DFT results

compound & symmetry & experimental value & theory & calculated largest energy gap near the Fermi level [eV] & calculated energy separation between the highest filled and lowest empty states [eV] \\
\hline
ordered Ba$_{0.5}$Sr$_{0.5}$TiO$_3$ & R3m & Ba0.5Sr0.5TiO3 (alloy, Pm-3m): band gap 3.46 eV (film, optical absorption edge) & PBE & 2.116 & 2.116 \\